Q: What does PET-OMAD-S (machine-learned potential) give for Zr3TiS8 [P1]?
A: The V/N is 19.2 Å^3/atom.

Q: What does SCAN+rVV10 give for ScAl4P3Se3 [Pmm2]?
A: The V/N is 23.5 Å^3/atom.

Task: estimate the rVV10 result for WTlOBr4 [C2/m].
Answer: V/N 26.5 Å^3/atom

Q: What does PBEsol give for V3W2 [I4/mmm]?
A: The V/N is 13.9 Å^3/atom.

Q: What does rev-vdW-DF2 give for In2SeBr4 [I4/mmm]?
A: The V/N is 34.5 Å^3/atom.

Task: estimate the vdW-DF-C09 result for TiIr [Cmcm].
Answer: V/N 14.7 Å^3/atom
When TiIr (P4/mmm) is measured, the volume is 14.74 Å³/atom (diffraction).

Q: What does PBEsol give for Mg2Cd2Hg2TeS5 [C2] (+3% [010] uniaxial strain)?
A: The V/N is 25.8 Å^3/atom.

Q: What does PBEsol give for TaVIr2O8 [Immm] ((001)-plane biaxial strain: +1%)?
A: The V/N is 10.8 Å^3/atom.